r2SCAN+rVV10 predicts that PNS2 in P1 has a formation energy of -0.14 eV/atom. r2SCAN gives D022 HfGa3 a formation energy of -0.41 eV/atom. In the lab, it shows a formation enthalpy of -169.6 kJ/mol (298 K, direct synthesis calorimetry). r2SCAN+rVV10 predicts that CsSn5 in P6/mmm has a formation energy of -0.10 eV/atom. r2SCAN+rVV10 gives LiAgCrO4 in R3 a formation energy of -1.64 eV/atom. r2SCAN gives RaBa3N in Pmma (no spin) a formation energy of -0.31 eV/atom. vdW-DF3-opt2 predicts that tetragonal yttrium oxychloride has a formation energy of -3.36 eV/atom. In experiments on it, the formation enthalpy is -1005 kJ/mol (powder, 298 K, solution calorimetry in 4 N HCl). r2SCAN gives W4CrSiB2 in I4/mcm a formation energy of -0.33 eV/atom. rev-vdW-DF2 predicts that (HF)(NF3) in P21 has a formation energy of -0.88 eV/atom. r2SCAN+rVV10 gives BaCeO3 in Pm-3m a formation energy of -3.43 eV/atom. In experiments on BaCeO3 (Pnma), the formation enthalpy is -3.503 eV/atom (298.15 K, solution calorimetry in HCl + KI). r2SCAN predicts that Na3CaW4O7N5 in P1 has a formation energy of -1.70 eV/atom. rev-vdW-DF2 predicts that Na2MgGeS4 in I-4 has a formation energy of -1.03 eV/atom. LDA gives YP2O6F in I212121 a formation energy of -3.03 eV/atom.